Computed values

* Cd2ZnSe3 (P3m1): PBE volume per atom 27.7 A^3/atom
* HfNbTiN3 (Imm2): vdW-DF-C09 volume per atom 10.6 A^3/atom
* CsRbMnH6 (F-43m), in the CsKMnH6 lattice: PET-OMat-S+D3(BJ) (machine-learned potential) (remark: without LO-TO splitting) maximum zone-center phonon frequency (no LO-TO splitting) 1691 cm^-1
* Li2O (Pn-3m): HSE06 calculated E_gap 4.14 eV; vs lab value: Li2O (Fm-3m): band gap = 8.0 eV
* NaLiHg (P-6m2), on the lattice of NaAuHg: PBE (remark: without LO-TO splitting) maximum zone-center phonon frequency (no LO-TO splitting) 272 cm^-1
* Fe5Co3Pt2 (P4/mmm): WC (remark: doubtful: it includes the strain energy of another functional's geometry) ΔHf -0.07 eV/atom
* BeSc2P2Se (P-6m2): HSE06 calculated Eg^dir 2.218 eV
* ordered Si2.5Ge0.5N4 (Pm), ε_biax = +3% in the (001) plane: r2SCAN hole effective mass mh* harmonically averaged over directions 1.039 mₑ, avg. in-plane stress (+ = tension) 13.11 GPa
* TiMoN2 (P-6), +1.6% biaxial strain in the (0001) plane, other dimensions held: PET-OMat-S (machine-learned potential) energy difference ΔE with respect to the unstrained lattice 10.79 meV/atom, avg. in-plane stress (+ = tension) 9.697 GPa
* RuCo2Ni2Si10 (R3m), ε_biax = +2.4% in the (0001) plane: PBEsol unit-cell edge length a 3.872 Å, length of lattice vector c 46.63 Å, volumetric mass density 5.080 g/cc, average nearest-neighbour interatomic distance 2.313 Å, minimum first-shell coordination distance d_min of Co 2.240 Å, maximum distance from Co to its first-shell neighbors 2.358 Å
* Zn4S3Se (Pm): HSE06+D3(BJ)-ATM calculated Eg^dir 2.949 eV
* α-GeTe, pressurized to 4 GPa: PBEsol calculated Eg^dir 0.262 eV
* 1T-HfSe2 (P-3m1): HSE06@PBE calculated E_gap 1.01 eV; vs lab value: band gap = 1.1 eV
* Ti5CN4 (Immm), uniaxially strained by -0.8% along [001]: GFN1-xTB (tight binding) volume per atom 9.3 A^3/atom
* ordered Zr0.25Ti0.75O2 (Cm), [001], [010] shear strain component = +1.5%: PET-OMAD-S+D3(BJ) (machine-learned potential) energy difference ΔE with respect to the unstrained lattice 0.383 meV/atom, shear stress 0.721 GPa
* ordered Sn0.125Si0.375Ge0.5 (I-42m), [001], [110] shear strain component = +2.4%: GFN1-xTB (tight binding) (remark: without LO-TO splitting) maximum zone-center phonon frequency (no LO-TO splitting) 353 cm^-1
* BaSrZr2O6 (Fm-3m): SevenNet-l3i5 (machine-learned potential) volume per atom 15.1 A^3/atom
* TiO2 (P3121): r2SCANh calculated Eg^dir 4.824 eV; vs lab value: TiO2 (anatase, I41/amd): smallest direct gap = 3.98 eV (experiment quoted from earlier work)
* MgZnW2O8 (P2): PET-OMAD-S (machine-learned potential) softest optical mode frequency at q = 0 (negative if unstable) 91.16 cm^-1
* ordered ZnSe0.5Te0.5 (P3m1), [11-20], [1-100] shear strain component = +4.5%: HSE06@PBE calculated Eg^dir 1.075 eV; vs lab value: unstrained ZnSe0.5Te0.5 (alloy, F-43m): band gap = 2.3 eV
* tetragonal BaTiO3 (P4mm), ε_biax = -0.5% in the (100) plane: WC energy difference ΔE with respect to the unstrained lattice 0.540 meV/atom, avg. in-plane stress (+ = tension) -1.380 GPa
* Cs2ZrBr3I3 (R3m), ε_biax = +3% in the (0001) plane: TPSS calculated E_gap 2.26 eV
* ordered LiCl0.8Br0.2 (R-3m): PBE softest optical mode frequency at q = 0 (negative if unstable) 53.92 cm^-1
* MgZn3SnO6 (R3m), uniaxially strained by +1% along [1-100]: SevenNet-l3i5 (machine-learned potential) energy difference ΔE with respect to the unstrained lattice 0.433 meV/atom, uniaxial stress (tension positive) 1.123 GPa
* ordered Cs0.6K0.4Cl (P4/mmm): PET-MAD-S 1.6 (machine-learned potential) volume per atom 32.0 A^3/atom
* CoNiCuAl3 (Pm): PBEsol minimum first-shell coordination distance d_min of Al 2.444 Å, maximum distance from Al to its first-shell neighbors 3.068 Å
* TaN (I41md), +2% biaxial strain in the (001) plane: r2SCAN strain component in the direction normal to (001) -0.871 %
* PbTiO2S (P4/mmm), at 7.5 GPa: PBEsol unit-cell edge length a 3.877 Å, length of lattice vector c 4.762 Å, volumetric mass density 7.405 g/cc, average nearest-neighbour interatomic distance 2.187 Å, minimum first-shell coordination distance d_min of S 2.381 Å, maximum distance from S to its first-shell neighbors 2.381 Å
* Cd5S2Se2Te (Imm2): Stillinger-Weber (force field) volume per atom 27.6 A^3/atom
* Te-I: PBE+D3(BJ) volume per atom 32.1 A^3/atom; vs lab value: volume = 33.77 Å³/atom (diffraction)
* Co3Ni5Si8 (Pm), uniaxially strained by +2% along [001]: LAK density of states within about 0.4 eV of the Fermi energy 0.320 states/eV per atom
* Pt2Ru2GeSi3 (Pm), ε_biax = -1.5% in the (001) plane: r2SCAN unit-cell edge length a 5.584 Å, lattice constant b 3.152 Å, length of lattice vector c 6.475 Å, volumetric mass density 10.92 g/cc, average nearest-neighbour interatomic distance 2.414 Å, minimum first-shell coordination distance d_min of Si 2.390 Å